According to DFT (PBE), CaPb intermetallic (space group P4/mmm) has a near-Fermi-level density of states (DOS, window half-width ≈ 0.4 eV) of 0.487 states/eV per atom.
At the DFT-LDA level, yttrium gallium nitride (YGaN₂) (space group P3m1) shows an atomic volume of 14.2 Å³ per atom.
According to r2SCAN meta-GGA, hafnium niobium nitride (HfNbN) (space group P3m1) has a c13 of 122.8 GPa, a c33 of 437.4 GPa, a c44 of 114.8 GPa, an unscreened plasma energy averaged over polarisation directions of 2.813 eV, an in-plane Drude plasma frequency of 2.615 eV and an unscreened plasma frequency along c of 3.173 eV.
According to DFT-LDA, Nowotny–Juza LiMgAs has a calculated band gap of 1.25 eV.
At the DFT (PBEsol) level, GaBAsSb (space group R3m) shows an atomic volume of 20.2 Å³ per atom.
As measured, CoSi2 (Fm-3m) at ambient pressure has a plasma energy of 5.8 eV (optical). According to r2SCAN meta-GGA, fluorite-type CoSi2 (space group Fm-3m) (at 5 GPa) has a near-Fermi-level density of states (DOS, window half-width ≈ 0.2 eV) of 0.313 states/eV per atom, a ⟨vF⟩ of 7.988 10⁵ m/s, an unscreened plasma energy averaged over polarisation directions of 6.652 eV and a bulk resistivity × MFP, directional mean of 9.197 10⁻¹⁶ Ω m².
According to DFT-LDA, Pd3Pb (space group Pm-3m) has a ⟨vF⟩ of 2.172 10⁵ m/s, a VRH shear modulus G of 57.32 GPa, a VRH-averaged elastic modulus E of 155.3 GPa, a c11 of 231.2 GPa, a c12 of 151.0 GPa and a c44 of 72.82 GPa.
Experimentally, NaF (Fm-3m) has a volume of 12.44 Å³/atom (303 K, diffraction). According to DFT (PBEsol), B1 sodium fluoride has an atomic volume of 12.4 Å³ per atom.
When ZnO (P63mc) at ambient pressure is measured, the volume is 11.90 Å³/atom (293 K, diffraction). At the Tersoff (force field) level, zincite (zinc oxide) (P = 2 GPa) shows an atomic volume of 11.6 Å³ per atom.
According to DFT (PBEsol), AlB₂N₃ (space group I4̄m2) (-0.8% biaxial strain parallel to (001)) has a perpendicular strain ε⊥ along the (001) normal of 0.452 %.
According to PBE+D3(BJ), rock-salt magnesium oxide (-1% biaxial strain parallel to (001)) has a total energy per atom referenced to zero strain of 2.178 meV atom⁻¹ and an average in-plane stress (tensile positive) of -3.732 GPa.
As measured, Au (Fm-3m) has a volume of 16.96 Å³/atom (diffraction). According to PET-OMAD-S (machine-learned potential), gold (space group Fm3̄m) has an atomic volume of 16.9 Å³ per atom.
According to GFN1-xTB (tight binding), wurtzite boron phosphide (space group P6₃mc) (+2.4% biaxial strain parallel to (112̄0)) has a mh* (harmonic average over directions) of 0.289 m₀, a total energy per atom referenced to zero strain of 16.95 meV atom⁻¹ and an average in-plane stress (tensile positive) of 9.057 GPa.
In experiments on unstrained GaP (F-43m), the volume is 20.24 Å³/atom (diffraction). At the PBE+rVV10L level, zinc-blende GaP (space group F-43m) (-0.75% biaxial strain in the (001) plane) shows an atomic volume of 20.4 Å³ per atom.
At the DFT (PBEsol) level, hafnium tungsten titanium carbide (HfWTiC₃) (space group P3m1) shows a mass density of 11.52 g/cm^3, a ⟨dNN⟩ of 2.188 Å, an a-axis lattice constant of 3.120 Å, a unit-cell parameter c of 7.628 Å and a mean bond length between the Ti site and its 6 nearest neighbours of 2.179 Å.
At the rev-vdW-DF2 level, BN (space group Fmm2) shows a lowest q = 0 optical phonon frequency ν_opt (minus sign if imaginary) of 743.2 1/cm.
Experimentally, AuGa2 (CaF2 type, Fm-3m) at ambient pressure has a band gap of 0 eV (a metal, no gap). According to PBE+D3, fluorite-type AuGa₂ (P = 10 GPa) has a calculated band gap of 0.00 eV.
In experiments on unstrained LaS (Fm-3m), the resistivity is 25 μΩ cm (295 K). According to DFT (PBEsol), rock-salt LaS (space group Fm-3m) (-2.4% biaxial strain in the (001) plane, other dimensions held) has an electron-phonon resistivity at 300 K of 12.5 μΩ-cm.
At the DFT (PBEsol) level, C15 ScAl₂ (space group Fd3̄m) shows an atomic volume of 17.8 Å³ per atom.
According to WC, hafnium molybdenum carbide (HfMoC) (space group P3m1) has a near-Fermi-level density of states (DOS, window half-width ≈ 0.2 eV) of 0.661 states/eV per atom and a ⟨vF⟩ of 2.197 10⁵ m/s.
Experimentally, Ca2Pb (Pnma) has a band gap of 0.46 eV (temperature dependence of resistivity). According to HSE06 hybrid DFT, dicalcium plumbide (space group Fm3̄m) has a calculated lowest direct bandgap of 1.139 eV.
According to DFT (PBE), ordered Mg₀.₅Zn₀.₅Se (space group P3m1) (-1.5% biaxial strain in (0001), no Poisson relaxation) has an average electron effective mass of 0.14 m₀.
According to PBE+D3(BJ), zinc-blende gallium antimonide (space group F4̄3m) (P = 2 GPa) has an atomic volume of 27.8 Å³ per atom.
According to DFT (PBE), LaZn (space group Pm-3m) (on the lattice of YZn) has a near-Fermi-level density of states (DOS, window half-width ≈ 0.2 eV) of 0.920 states/eV per atom and a ⟨vF⟩ of 4.984 10⁵ m/s.
According to r2SCAN meta-GGA, MgAl₂GeN₄ (space group I4̄) has a calculated band gap of 3.62 eV.
At the PET-MAD-S 1.6 (machine-learned potential) level, ordered Cd₀.₅Zn₀.₅Se (space group P4̄m2) (remark: without LO-TO splitting) shows a top zone-centre optical mode of 198 1/cm.
At the r2SCAN meta-GGA level, CsCl-type IrAl shows an atomic volume of 13.4 Å³ per atom.
At the DFT (PBEsol) level, hafnium molybdenum tungsten carbide (HfMoWC₂) (space group R3m) shows an atomic volume of 12.4 Å³ per atom.
At the DFT (PBE) level, antifluorite potassium selenide (in the K₂S lattice) shows an average electron effective mass of 0.32 m₀.
According to SevenNet-l3i5 (machine-learned potential), nickel cadmium nitride (Ni₃CdN) (space group Pm3̄m) (+3% biaxial strain parallel to (001)) has a total energy per atom referenced to zero strain of 13.73 meV atom⁻¹ and an average in-plane stress (tensile positive) of 6.705 GPa.
At the DFT (PBE) level, TiMoCu₂ intermetallic (space group P6̄m2) (in the TiTaCu₂ lattice) (remark: doubtful) shows a ⟨vF⟩ of 2.428 10⁵ m/s.
At the SevenNet-0 (machine-learned potential) level, MgZn2O3 (space group P3m1) (+0.5% uniaxial strain along [0001]) shows a total energy per atom referenced to zero strain of 0.163 meV atom⁻¹ and a uniaxial stress (+ tensile, − compressive) of 0.845 GPa.